Calculated properties

Lu₂Sr₂O₅ (Cmcm, #63)
functional: r2SCANh
magnetic moment per atom: 0.00 μB/atom

LiVF3 (P6322)
functional: r2SCAN+U
magnetic moment per atom: 0.00 μB/atom

disodium sulfite (P3̄, #147)
functional: HSE06
computed smallest direct band-gap energy Eg,dir: 6.72 eV
density: 2.62 g/cm³
energy above the convex hull of competing phases: 81 meV/atom
experimental value: density = 2.633 g/cm³ (given as specific gravity)

FeSr₄O₅ (Pmmm, #47)
functional: r2SCAN+U
density: 5.05 g/cm³
energy above the convex hull of competing phases: 22 meV/atom

PtEu₂PCl (R3m, #160)
functional: r2SCAN
average volume per atom: 23.7 Å³ per atom

NaNbS2 (P-6m2)
functional: HSEsol
E_f: -1.42 eV atom⁻¹

chalcopyrite silver gallium disulfide
functional: HSE06
computed energy gap: 2.13 eV
experimental value: band gap = 2.64 eV (chalcopyrite, 298 K, direct)

chlorine oxytrifluoride (Cm, #8)
functional: diffusion Monte Carlo on cohesion (with LDA's fixed nodes, against r2SCAN+rVV10)
ΔE_coh (DMC − DFT): -0.40 eV atom⁻¹

UY₂N₃ (Immm, #71)
functional: r2SCAN
average volume per atom: 14.7 Å³ per atom

LaCs₃F₆ (P2₁/c, #14)
functional: PBE
computed smallest direct band-gap energy Eg,dir: 5.98 eV

SnInCuSe₄ (I4̄, #82)
functional: r2SCAN+rVV10
average volume per atom: 26.3 Å³ per atom

CoFe₃ScLu (R3m, #160)
functional: r2SCAN
maximum magnetic moment on an individual atom: 2.62 μB
Js: 0.89 T
absolute spin polarisation at the Fermi level: 6 %
lowest energy among non-FM spin configurations, referenced to FM: 183 meV per magnetic atom

TaHfN₃ (Pnma, #62)
functional: r2SCAN
average volume per atom: 10.5 Å³ per atom

Mn₂Cs₃P₂H (I4/mmm, #139)
functional: r2SCAN
average volume per atom: 29.4 Å³ per atom

Bi₂HgPtNa₂ (Pmc2₁, #26), NM calculation
functional: r2SCAN
average volume per atom: 26.1 Å³ per atom

Ac2CuTcO6 (P21/c)
functional: r2SCAN
magnetic moment per atom: 0.00 μB/atom

Be₂LiP₂N₅ (Cmc2₁, #36)
functional: r2SCAN
density: 3.15 g/cm³
energy above the convex hull of competing phases: 29 meV/atom
crystal binding energy relative to isolated atoms: 5.05 eV atom⁻¹

Ba2HfTiO6 (Amm2)
functional: r2SCAN
density: 7.13 g/cm³
energy above the convex hull of competing phases: 3 meV/atom
crystal binding energy relative to isolated atoms: 6.74 eV atom⁻¹

silicon(IV) oxide (Cmc2₁, #36)
functional: r2SCAN
density: 1.95 g/cm³
energy above the convex hull of competing phases: 13 meV/atom
crystal binding energy relative to isolated atoms: 6.46 eV atom⁻¹
experimental value: SiO2 (hexagonal): density = 2650 kg/m³, or 2.65 g/cm³ (298 K); SiO2 (phase not stated): cohesive energy = 6.41 eV per atom

GaCuSi₂As₄ (I4̄2m, #121)
functional: r2SCAN
magnetic moment per atom: 0.00 μB/atom

InLiP₂Se₆ (P3̄1c, #163)
functional: an optimally tuned hybrid (PBE-based)
SR exact-exchange weight from optimal tuning: 34.2 %
position variance ⟨r²⟩ − ⟨r⟩² of the tuning Wannier function: 4.39 Å²

CdTe (P63/mmc)
functional: r2SCAN+rVV10
E_f: -0.37 eV atom⁻¹
experimental value: CdTe (F-43m): formation enthalpy = -23.5 kcal/mol (298 K)

Y₄RbSe₄ (I4/mmm, #139)
functional: r2SCAN
E_f: -1.72 eV atom⁻¹

VAgCs₂S₄ (Fddd, #70)
functional: r2SCAN
magnetic moment per atom: 0.00 μB/atom

KMnO2 (Pmc21)
functional: r2SCAN+U+rVV10
maximum magnetic moment on an individual atom: 3.32 μB
Js: 0.00 T
lowest energy among non-FM spin configurations, referenced to FM: -48.8 meV per magnetic atom

spinel Sc₂CdS₄
functional: HSE06
computed smallest direct band-gap energy Eg,dir: 1.96 eV
experimental value: optical gap = 2.3 eV (spinel, optical absorption)

Ti₂ThH₆ (R3, #146), temperature: 300
functional: PET-OMat, anharmonic (SCPH), static frequency at 300 K (on a structure that the potential relaxed and DFT didn't)
static frequency of the lowest-lying zone-centre optic mode at room temperature by SCPH with a machine-learning interatomic potential: 94 cm^-1

Be₂Re₃Si₄ (Fddd, #70)
functional: PBE
E_f: -0.35 eV atom⁻¹

BaSc2Se4 (Cmcm)
functional: r2SCAN+rVV10
E_f: -2.10 eV atom⁻¹

CuH4TeO6 (C2)
functional: PBE
computed smallest direct band-gap energy Eg,dir: 1.10 eV

double perovskite OsNiCa₂O₆
functional: r2SCAN+U
magnetic moment per atom: 0.00 μB/atom
experimental value: saturation moment per atom = 0.048 μB (powder, 5 K, SQUID hysteresis loop to 5 T)

OsIrO₄ (Pmmm, #47)
functional: PBEsol
E_f: -0.94 eV atom⁻¹